DFT results

Calculations on In4Ga2As3Sb3 [P3m1] with PET-MAD-S 1.6 (machine-learned potential) yield a B_0 of 49 GPa.
With PET-OMat-S (machine-learned potential), we obtain for Fe2CoNi [#187] a B_0 of 215 GPa.
Calculations on Ta3Al3C5 [#194] with PET-OMat-S (machine-learned potential) yield a B_0 of 209 GPa.
Calculations on ScZnSi [#187] with PET-OMat-S (machine-learned potential) yield a B_0 of 75 GPa.
With GGA-PBEsol, we obtain for NbMoCo4 [F-43m] a B_0 of 279 GPa.
Calculations on Al3P2As [#156] with SevenNet-0 (machine-learned potential) yield a B_0 of 83 GPa.
With GGA-PBEsol, we obtain for C14 CaMg2 a B_0 of 31 GPa. In the lab, it shows a bulk modulus of 31.5 GPa (single crystal, Hill average of measured single-crystal elastic constants).
With PET-OMat-S (machine-learned potential), we obtain for nickel selenide [#131] a B_0 of 83 GPa.
Calculations on Ti4InAlC2 [P-6m2] with PET-OMAD-S (machine-learned potential) yield a B_0 of 130 GPa.
Calculations on Cu2SbBi [#187] with PET-OMat-S (machine-learned potential) yield a B_0 of 72 GPa.
With LDA, we obtain for Al [Fm-3m] a B_0 of 85 GPa. When Al (Fm-3m) is measured, the bulk modulus is 70 GPa (approximate).
Calculations on MgZnGeO4 [#74] with rigid-ion Morse (force field) yield a B_0 of 170 GPa.
Calculations on Hf5Nb2N7 [#12] with PET-OMAD-S (machine-learned potential) yield a B_0 of 256 GPa.
Calculations on Ba2VNbO6 [P4/mmm] with GGA-PBEsol yield a B_0 of 161 GPa.
Calculations on W3GeSi5 [Cm] with PET-OMAD-S (machine-learned potential) yield a B_0 of 210 GPa.
With LDA, we obtain for copper [#225] a B_0 of 201 GPa. Experiment gives it a bulk modulus of 139 GPa (fcc, synchrotron powder XRD under pressure).